Sr2CuTeO6 (strontium copper tellurate) (space group No. 139) / HSE06 / enthalpy of formation -1.85 eV atom⁻¹
orthorhombic CDA / r2SCAN+rVV10 / enthalpy of formation -1.51 eV atom⁻¹
alpha-quartz silicon dioxide / r2SCAN / enthalpy of formation -3.02 eV atom⁻¹; vs lab value: formation enthalpy -910.9 kJ/mol (298 K, Kubaschewski thermochemical tables)
rhombohedral bismuth(III) telluride (space group No. 166), NM calculation / r2SCAN+rVV10 / enthalpy of formation -0.27 eV atom⁻¹; vs lab value: Bi2Te3 (R-3m): formation enthalpy -77.4 kJ/mol (298 K)
Mn6Co5Ge (space group No. 65) / r2SCAN / enthalpy of formation -0.19 eV atom⁻¹
C6H7O2N3 (space group No. 19) / r2SCAN+D4 / enthalpy of formation -0.15 eV atom⁻¹
Hf3BN2 (space group No. 71) / r2SCAN / enthalpy of formation -1.57 eV atom⁻¹
CsSnSeS2 (space group No. 2) / r2SCAN+rVV10 / enthalpy of formation -0.86 eV atom⁻¹
Mg2RhCu3 (space group R-3m) / r2SCAN / enthalpy of formation -0.22 eV atom⁻¹
Ca4O(PO4)2 (tetracalcium diphosphate monoxide) (space group No. 4) / r2SCAN / enthalpy of formation -3.15 eV atom⁻¹; vs lab value: formation enthalpy -4760 kJ/mol
Li3CuB3O7 (space group No. 2) / r2SCAN / enthalpy of formation -2.28 eV atom⁻¹
MnGaAl (space group No. 38) / r2SCAN / enthalpy of formation -0.17 eV atom⁻¹